Calculated properties

Formula & Symmetry & System & Theory & Remark & Result & experiment \\
\hline
Au3Ag7Al & No. 143 & neutral Ag vacancy defect (Vac(Ag)) (next to 9 Ag and 3 Au), supercell of 33 atoms & DFT (r2SCAN) & - & average DOS within approximately ±0.4 eV of the Fermi level 0.268 states/eV per atom & - \\
ScPd6Sn2 & No. 189 & (10-10) face, film thickness 6.5 Å & r²SCAN+SOC & - & workfunction 4.63 eV & - \\
In3Ga3AlAs7 & No. 1 & neutral Al-on-As antisite defect (Al(As)) (site 5 of 7), 28-site supercell, all Δμ = 0 relative to the elemental phases & DFT (r2SCAN) & - & E_f 2.71 eV & - \\
C3N2H4I & C2/m & sheet, 2 layers & HSE06+D3 & - & calculated direct band gap 3.704 eV & - \\
Ga3P2As & No. 186 & substitutional Cd impurity at the Ga site (Cd(Ga)) (next to 1 As and 3 P), site fraction 1/24 & DFT-PBEsol & - & energy of substitution 1.25 eV & - \\
Sn5S8Se2 & No. 12 & - & HSE06+D3(BJ) & doubtful: the k-points may have missed a band edge, or a crossing of bands & calculated electronic band gap 1.74 eV & SnS1.6Se0.4 (alloy, P-3m1): band gap 1.9 eV (300 K, piezoreflectance) \\
palmierite-type strontium orthovanadate & - & substitutional Sc impurity at the Sr site (Sc(Sr)) (6-fold site), site fraction 1/12 & DFT-PBEsol & - & calculated max. energy gap near EF 3.422 eV; calculated E_LUMO − E_HOMO 0.000 eV & undoped Sr3V2O8 (R-3m): band gap 3.75 eV (powder, UV-vis diffuse reflectance) \\
rhenium dioxide trifluoride & No. 14 & substitutional W impurity at the Re site (W(Re)), site fraction 1/8 & r²SCAN+rVV10 & doubtful & energy of substitution -0.35 eV & - \\
Fe3Co2Ni3 & P4mm & - & hybrid DFT (HSE06) & doubtful: it includes the strain energy of another functional's geometry & heat of formation -0.04 eV/atom & - \\
YGe2NbO8 & No. 119 & substitutional Bi impurity at the Ge site (Bi(Ge)) (site 1 of 2), site fraction 1/6 & DFT (r2SCAN) & doubtful: the moment doesn't fit the electron count, so bands are partly filled on this k-mesh & net magnetic moment of the simulation cell (spin only) 0.777 Bohr magnetons; largest local magnetic moment (spin contribution) 0.128 Bohr magnetons & - \\
Ti4Tl3InSn4 & No. 8 & - & PET-OMat-S (machine-learned potential) & doubtful: the cell and its end members may not have kept one structure & TiInSn–TiTlSn mixing energy (Cmcm endmembers as reference) 84.60 meV atom⁻¹ & - \\
K3YCl6 & No. 148 & substitutional Se impurity at the Cl site (Se(Cl)), site fraction 1/24 & DFT (r2SCAN) & - & net magnetic moment of the simulation cell (spin only) 1 Bohr magnetons; largest local magnetic moment (spin contribution) 0.689 Bohr magnetons & - \\
Ta4C2SiGe & P-6m2 & neutral Ge-on-Si antisite, 32-atom cell, from the pure elements & DFT (r2SCAN) & - & E_f 0.16 eV & - \\
Mg4AgGa5 & No. 123 & - & PET-MAD-S 1.6 (machine-learned potential) & - & wavenumber of the lowest-lying optical phonon at the Brillouin zone centre (negative if imaginary) 26.47 cm^-1 & - \\
Ag2Cu3Al2 & No. 160 & neutral Ag vacancy defect (Vac(Ag)) (next to 9 Ag and 3 Cu), 28-site supercell, all Δμ = 0 relative to the elemental phases & DFT (r2SCAN) & - & E_f 0.73 eV & - \\
Pt3B2 & No. 167 & substitutional N impurity at the B site (N(B)), site fraction 1/16 & r²SCAN+rVV10+SOC & - & average DOS within approximately ±0.4 eV of the Fermi level 0.209 states/eV per atom & - \\
ScBiO4 & No. 13 & - & DFT-PBEsol & - & wavenumber of the lowest-lying optical phonon at the Brillouin zone centre (negative if imaginary) 111.4 cm^-1 & - \\
HfZrAuAg & No. 99 & neutral Au-on-Zr antisite defect (Au(Zr)), supercell of 32 atoms & r²SCAN+SOC & - & average DOS within approximately ±0.4 eV of the Fermi level 0.532 states/eV per atom & - \\
AlBN2 & No. 21 & biaxial ε∥ = +3% in (110) ∥ {100}_cubic & hybrid DFT (HSE06) & - & calculated max. energy gap near EF 3.620 eV; calculated E_LUMO − E_HOMO 3.620 eV & - \\
Pt3S2Se2Te2 & Cm & (010) surface, 7.7 Å film & hybrid DFT (HSE06) & doubtful: it includes the strain energy of another functional's geometry & specific surface energy 0.91 J m-2 & - \\
Pt4Ni3Ga & No. 139 & (100) face, film thickness 5.8 Å & DFT-PBEsol & - & magnetic moment per atom 0.29 Bohr magnetons per atom & - \\
CaMg5Pt6 & No. 65 & - & DFT (r2SCAN) & - & cell parameter a 4.264 angstrom; unit-cell parameter b 12.82 angstrom; c lattice constant 7.143 angstrom & - \\
T′-phase lanthanum cuprate & - & substitutional Sc impurity at the Cu site (Sc(Cu)), site fraction 1/5 & DFT (r2SCAN) & - & cell parameter a 4.041 angstrom; c lattice constant 12.48 angstrom; avg. dopant–NN distance (4 neighbors) 2.030 angstrom; ΔV_atom/V_atom 1.351 % & - \\
SrFeO6I & No. 149 & (11-20) face, film thickness 7.8 Å & r²SCAN+rVV10 & not the ground state & largest local magnetic moment (spin contribution) 2.866 Bohr magnetons & - \\